formula & space group & system & functional & atomic volume [Å3/atom] & experimental value \\
\hline
monoclinic GaHf2N3 & P2_1/m & - & r²SCAN & 15 & - \\
trigonal BiNaNi2O6 & P312 & - & r2SCAN+U & 13 & - \\
rhombohedral AgBa3O6Ta & R-3c & - & r²SCAN & 17 & - \\
monoclinic Bi2F3N & C2 & no spin & r2SCAN+rVV10 & 16 & - \\
Pd2Pb2Ge & Pnnm & - & r2SCAN+rVV10 & 21 & - \\
monoclinic NO2PtRh & P2_1/c & - & r²SCAN & 10 & - \\
arsenopyrite-type cobalt diantimonide & - & - & r²SCAN & 20 & - \\
monoclinic Au2CsSn2 & C2/m & - & r²SCAN & 33 & - \\
hexagonal InPdSm & P-62m & - & r²SCAN & 23 & - \\
B2AsP & Pna21 & - & r2SCAN+rVV10 & 13 & - \\
tetragonal CeSbZr3 & P4/nmm & - & r2SCAN+rVV10 & 26 & - \\
Rb2Rh3Pb5 & R-3m & - & GGA-PBE & 31 & - \\
orthorhombic AsFeNb & Pnma & - & r2SCAN+rVV10 & 14 & - \\
CuRhTa2S4 & P-1 & no spin & r²SCAN & 18 & - \\
orthorhombic PtTi & Cmcm & - & GGA-PBE & 16 & PtTi (Pm-3m): volume = 16.26 Å³/atom (diffraction) \\
orthorhombic BaI2·H2O & Pnma & - & r²SCAN & 25 & - \\
monoclinic KLi5O3 & P2_1/m & - & r2SCAN+rVV10 & 10 & - \\
hexagonal GeNiRh & P-62m & - & r²SCAN & 13 & - \\
monoclinic Ca4O5Sr & C2/m & - & r²SCAN & 14 & - \\
L21 CuRh2Sn & - & - & GGA-PBEsol & 14 & volume = 14.51 Å³/atom (diffraction) \\
Ca3Sb2 & Pnma & - & r²SCAN & 32 & - \\
monoclinic CaGa2O4 (monocalcium gallate) & P2/c & - & r²SCAN & 12 & CaGa2O4 (P21/c): volume = 13.29 Å³/atom (diffraction) \\
HfZrBi & P4/nmm & - & r2SCAN+rVV10 & 24 & - \\
cubic AcOF (actinium oxyfluoride) & F-43m & - & r²SCAN & 18 & - \\
tetragonal BaGa2Te4 & P4/nbm & - & r2SCAN+rVV10 & 35 & - \\
tetragonal Ca3N8P2Si2 & P-4 & - & r²SCAN & 12 & - \\
orthorhombic In5Lu3 & Cmcm & - & GGA-PBE & 25 & - \\
cubic KNb3O3 & Pm-3m & - & r²SCAN & 13 & - \\
tetragonal Al8Cu4Zr & I4/mmm & - & BEEF-vdW & 15 & - \\
monoclinic Ge4O14Pb3TiZn & C2 & - & GGA-PBEsol & 14 & - \\
monoclinic Ag3F6In & P2_1/c & - & r²SCAN & 15 & - \\
rhombohedral LaS2Y & R-3m & - & r²SCAN & 23 & - \\